Simulation summary

Cr7Te8 (space group C2/m) / r2SCAN / μ_0M_s 0.83 T / Fermi-level spin polarization 100 %
Na3PaPu2Se6 (space group C2/m) / r2SCAN+rVV10 / μ_0M_s 0.44 T / Fermi-level spin polarization 100 %
Sc2MoMn5B2 (space group P4/mbm) / r2SCAN / μ_0M_s 0.91 T / Fermi-level spin polarization 5 %
manganoblödite (Na2Mn(SO4)2·4H2O) / r2SCAN+U / μ_0M_s 0.23 T
tau-boride Ti2Co21B6 / r2SCAN / μ_0M_s 1.06 T / Fermi-level spin polarization -47 %
Ni3Ir (space group R-3m) / r2SCAN / μ_0M_s 0.71 T / Fermi-level spin polarization -57 %
Sr4MgAu (space group P2_1/m) / r2SCAN / μ_0M_s 0.014 T / Fermi-level spin polarization 2 %
FeV(PO4)2 (space group P1) / r2SCAN+U / μ_0M_s 0.082 T
Ag2NiInF8 (space group P2/m) / r2SCAN+U / μ_0M_s 0.068 T / Fermi-level spin polarization 100 %
YCo4Ga (space group F-43m) / r2SCAN / μ_0M_s 0.89 T / Fermi-level spin polarization -52 % [measured: YCo4Ga (alloy, P6/mmm): saturation moment per atom 0.7167 μB (4 K, magnetisation to 9 T)]
Ba6PdP2N (space group P2_1/c) / r2SCAN+rVV10 / μ_0M_s 0.035 T / Fermi-level spin polarization 68 %
Ni2RhSe4 (space group Imma) / r2SCAN / μ_0M_s 0.015 T / Fermi-level spin polarization -6 %
CoNiPt6 (space group P4/mmm) / r2SCAN / μ_0M_s 0.47 T / Fermi-level spin polarization -24 %
Cd5Mn3Cl16 (space group Cm) / r2SCAN+U+rVV10 / μ_0M_s 0.10 T
ZrTiCo2 (space group Cmcm) / r2SCAN / μ_0M_s 0.37 T / Fermi-level spin polarization 57 %
Fr2AgAmI6 (space group Fm-3m) / r2SCAN+rVV10 / μ_0M_s 0.16 T / Fermi-level spin polarization 100 %
VOF (space group P2_1) / r2SCAN+U / μ_0M_s 0.71 T
ScZr2Al2 (space group P4/mbm) / r2SCAN / μ_0M_s 0.069 T / Fermi-level spin polarization 11 %
LiCo5F12 (space group Cmmm) / r2SCAN+U / μ_0M_s 0.23 T / Fermi-level spin polarization -100 %
PuNBr (space group P4/nmm) / r2SCAN+rVV10 / μ_0M_s 0.77 T
ZrNb2Co9 (space group R-3m) / r2SCAN / μ_0M_s 1.03 T / Fermi-level spin polarization -41 %
Gd4PtSi3 (space group Pm) / r2SCAN / μ_0M_s 1.92 T / Fermi-level spin polarization 19 %
Fe4O3F5 (space group P-1) / r2SCAN+U / μ_0M_s 0.086 T
CsAgRu2O8 (space group R-3) / r2SCAN / μ_0M_s 0.11 T / Fermi-level spin polarization 100 %